{"formula": "Ti4Co7Ni", "sg": "P2/m", "case": "at 5 GPa", "xc": "DFT (PBEsol)", "volume [Å³/atom]": 11.5}
{"formula": "InAgSr", "sg": "Imm2", "case": "-2.25% equibiaxial strain in (001)", "xc": "DFT (r2SCAN)", "volume [Å³/atom]": 27.0}
{"formula": "Bi₂Mg₂Sr", "sg": "I4/mmm", "case": "+2% equibiaxial strain in (001)", "xc": "SevenNet-l3i5+D3(BJ) (machine-learned potential)", "volume [Å³/atom]": 31.3}
{"formula": "Mo₄CaBaO₈", "sg": "Amm2", "xc": "DFT (PBEsol)", "volume [Å³/atom]": 11.6}
{"formula": "SnNi₃", "sg": "P6₃/mmc", "case": "uniaxial [11̄00] strain of -2.4%", "xc": "HSEsol+SOC", "volume [Å³/atom]": 12.0, "observed": "unstrained SnNi3 (P63/mmc): volume 12.89 Å³/atom (diffraction)"}
{"formula": "Al₂CuIr", "sg": "P6₃mc", "xc": "DFT-LDA", "volume [Å³/atom]": 14.1}
{"formula": "SrNi2Si2N", "sg": "Fmmm", "xc": "HISS", "volume [Å³/atom]": 14.1}
{"formula": "1T-PdS₂", "sg": "P3̄m1", "xc": "HSE06+D3(BJ)", "volume [Å³/atom]": 16.1, "observed": "PdS2 (Pbca): volume 18.99 Å³/atom (diffraction)"}
{"formula": "Ga₂Ag₂S₃Te", "sg": "P3m1", "xc": "DFT-LDA", "volume [Å³/atom]": 22.3}
{"formula": "GaInAg₂Se₂Te₂", "sg": "C2", "case": "+3% equibiaxial strain in (001)", "xc": "hybrid DFT (HSE06)", "volume [Å³/atom]": 30.6}
{"formula": "Sn₂ZnCdSb₄", "sg": "I4̄", "case": "under 4.5 GPa", "xc": "Hartree-Fock+SOC", "volume [Å³/atom]": 32.4}
{"formula": "InB3N4", "sg": "Cm", "xc": "OFR2", "volume [Å³/atom]": 8.7}
{"formula": "VY₂PO₈", "sg": "I4̄m2", "xc": "PET-OMAD-S (machine-learned potential)", "volume [Å³/atom]": 12.5}
{"formula": "Ba₃SSe₂", "sg": "P3̄m1", "xc": "DFT (PBEsol)", "volume [Å³/atom]": 34.1}
{"formula": "MgCd5Te6", "sg": "R3", "xc": "SevenNet-l3i5+D3(BJ) (machine-learned potential)", "volume [Å³/atom]": 34.5}
{"formula": "SnSe", "sg": "P3m1", "xc": "DFT-LDA", "remark": "doubtful: it relaxed to a cell whose proportions differ from the given one's by over 8%", "volume [Å³/atom]": 27.0, "observed": "SnSe (Fm-3m): volume 27.27 Å³/atom (diffraction)"}
{"formula": "Mg₂NF", "sg": "I4₁/amd", "case": "under 20 GPa", "xc": "OFR2", "volume [Å³/atom]": 9.4, "observed": "Mg2NF (I41/amd) at ambient pressure: volume 11.00 Å³/atom (diffraction)"}
{"formula": "SnCdK₂S₄", "sg": "I4̄", "xc": "mBEEF", "volume [Å³/atom]": 29.7}
{"formula": "PtS", "sg": "P42/mmc", "xc": "vdW-DF3-opt1", "volume [Å³/atom]": 18.5, "observed": "volume 18.36 Å³/atom (diffraction)"}
{"formula": "Zr₄Nb₂B₃C", "sg": "C2", "xc": "DFT (PBEsol)", "volume [Å³/atom]": 15.3}
{"formula": "CaSrRbO₆I", "sg": "R3", "case": "under 2.5 GPa", "xc": "DFT (PBEsol)", "volume [Å³/atom]": 15.4}
{"formula": "TaNb3AsBi3", "sg": "Pmm2", "xc": "optPBE-vdW", "volume [Å³/atom]": 22.2}
{"formula": "RhCsSe₂", "sg": "R3m", "xc": "DFT (PBEsol)", "volume [Å³/atom]": 24.7}
{"formula": "PbSe2", "sg": "I4/mcm", "case": "at 0.5 GPa", "xc": "DFT-LDA", "volume [Å³/atom]": 25.3}